Simulation summary

[PET-MAD-S 1.6 (machine-learned potential)] LiAuCu in Imma (remark: without LO-TO splitting): ω_max(Γ) = 311 cm^-1
[PBE+rVV10L] Mo2ZrVSe8 in P-3m1: mean density of states in a window of roughly ±0.4 eV centred on E_F = 0.563 states/eV per atom, spin polarization near E_F = 24.02 %, largest atomic spin magnetic moment = 1.279 μB
[r2SCAN meta-GGA] NiAs-type NbS, (0001) plane strained biaxially by +3%, remaining dimensions unchanged: min. optical phonon freq. at Γ (imag. as negative) = 134.3 cm^-1
[GGA-PBEsol] In2GaN3 in Pm, uniaxially strained by -2.4% along [010]: volume = 14 Å³ per atom
[rigid-ion Morse (force field)] GeSi2O6 in C222, ε_biax = -1% in the (001) plane: volume = 15 Å³ per atom
[DFT-LDA] SnGe3Si2Sb8 in Pm (remark: doubtful: it includes the strain energy of another functional's geometry): formation energy from the elements = 0.3 eV per atom
[SCAN] Re2Si in I4/mmm: mean density of states in a window of roughly ±0.2 eV centred on E_F = 0.375 states/eV per atom, mean carrier speed at the Fermi energy = 6.942 10⁵ m/s
[GGA-PBEsol] CaMg3H8 in Immm, under 3 GPa: lattice constant a = 6.290 Å, lattice constant b = 6.206 Å, lattice constant c = 6.501 Å, density = 1.584 g/cc, mean nearest-neighbour (NN) spacing = 1.918 Å, shortest H–neighbor distance in the first coordination shell = 1.859 Å
[GGA-PBEsol] Hf2RuNi in P4/mmm, ε_biax = +1% in the (001) plane: mean density of states in a window of roughly ±0.2 eV centred on E_F = 0.697 states/eV per atom, avg. in-plane stress (+ = tension) = 2.979 GPa
[MACE-MPA-0 (machine-learned potential)] GaB12C2 in R-3m: volume = 8 Å³ per atom
[GGA-PBEsol] SnSi4C2Ge3 in Cm, +2% biaxial strain in the (001) plane, other dimensions held: mean density of states in a window of roughly ±0.2 eV centred on E_F = 0.071 states/eV per atom, energy difference ΔE with respect to the unstrained lattice = 10.26 meV atom⁻¹, avg. in-plane stress (+ = tension) = 4.521 GPa
[GGA-PBEsol] ordered Sn0.5Ge0.5 in P6_3mc, uniaxially strained by -2.4% along [0001]: volume = 28 Å³ per atom
[GGA-PBE] ScSbSe3, ultrathin sheet: conduction-band effective mass = 0.21 m0
[RPBE] AgCrSeTe in R3m, under 4 GPa: theoretical E_gap = 0.0 eV
[GGA-PBE] wurtzite SiC, ε_biax = -0.75% in the (0001) plane (remark: without LO-TO splitting): ω_max(Γ) = 822 cm^-1 [observed: unstrained SiC (3-layer polytype, F-43m): highest zone-centre phonon = 795 cm⁻¹ (Raman)]
[GGA-PBE] SnSe2, ultrathin sheet, biaxially strained in plane by +3%: conduction-band effective mass = 0.36 m0
[r2SCAN meta-GGA] BaSr2Sn3O9 in P4/mmm, uniaxially strained by +2.4% along [110]: theoretical E_gap = 1.7 eV
[PBEsol+D3(BJ)] ordered Cd0.5Zn0.5Cl2 in C2/m: theoretical E_g^dir = 3.981 eV
[GGA-PBE] thortveitite-type Zn2V2O7: average distance from the V site to its 4 nearest neighbors = 1.730 Å
[PET-MAD-S 1.6 (machine-learned potential)] ZnGeAs2 in R3m: volume = 23 Å³ per atom [observed: ZnGeAs2 (I-42d): volume = 22.40 Å³/atom (diffraction)]
[GGA-PBEsol] Na2NbNO6 in R32, under 10 GPa: lattice constant a = 5.244 Å, lattice constant c = 14.25 Å, density = 3.653 g/cc, mean nearest-neighbour (NN) spacing = 1.644 Å, shortest Na–neighbor distance in the first coordination shell = 2.147 Å, longest Na bond length in the first coordination shell = 2.147 Å
[MACE-MPA-0 (machine-learned potential)] ordered CdSn0.5Ge0.5O3 in R3 (remark: without LO-TO splitting): ω_max(Γ) = 675 cm^-1
[r2SCAN meta-GGA] Mg2ZnO3 in P-3m1, ε_biax = -0.8% in the (0001) plane: energy difference ΔE with respect to the unstrained lattice = 1.715 meV atom⁻¹, avg. in-plane stress (+ = tension) = -3.243 GPa
[GGA-PBE] AgCuCr2Se4 in Cm, ε_biax = +1% in the (001) plane: magnetization M = 0.8 μB per atom
[DFT-LDA] Li2SrTa2O7 in I4/mmm, ε_biax = +2.4% in the (001) plane: energy difference ΔE with respect to the unstrained lattice = 15.85 meV atom⁻¹, avg. in-plane stress (+ = tension) = 9.180 GPa
[GGA-PBE] CuGeO2 in P4/nmm, under 7.5 GPa: volumetric strain = -7.999 %
[GGA-PBE] Y3NiAlS7 in P6_3 (remark: not the ground state): volume = 20 Å³ per atom
[PET-OMat-S (machine-learned potential)] Zr3Sn3N8 in R-3m: volume = 14 Å³ per atom
[GGA-PBE] ordered Ge1.5Si1.5N4 in Pm, ε_biax = -1.2% in the (100) plane: longest Si bond length in the first coordination shell = 1.771 Å, (100) out-of-plane strain = 0.981 %
[GGA-PBEsol] NbAs in I4_1md, ε_biax = +2% in the (001) plane: lattice constant a = 3.507 Å, lattice constant c = 11.35 Å, density = 7.981 g/cc, mean nearest-neighbour (NN) spacing = 2.613 Å, shortest As–neighbor distance in the first coordination shell = 2.613 Å, longest As bond length in the first coordination shell = 2.639 Å [observed: unstrained NbAs (I41md): a = 3.449, c = 11.665 Å; unstrained NbAs (tetragonal, I41md): density = 7.93 g/cm³]
[r2SCAN meta-GGA] wurtzite AlP: static dielectric constant = 10 [observed: AlP (zincblende, F-43m): static permittivity = 9.8]
[PET-OMAD-S (machine-learned potential)] GaN in P6_3/mmc, starting from the NiAs-type structure: volume = 10 Å³ per atom [observed: GaN (P63mc): volume = 11.52 Å³/atom (diffraction)]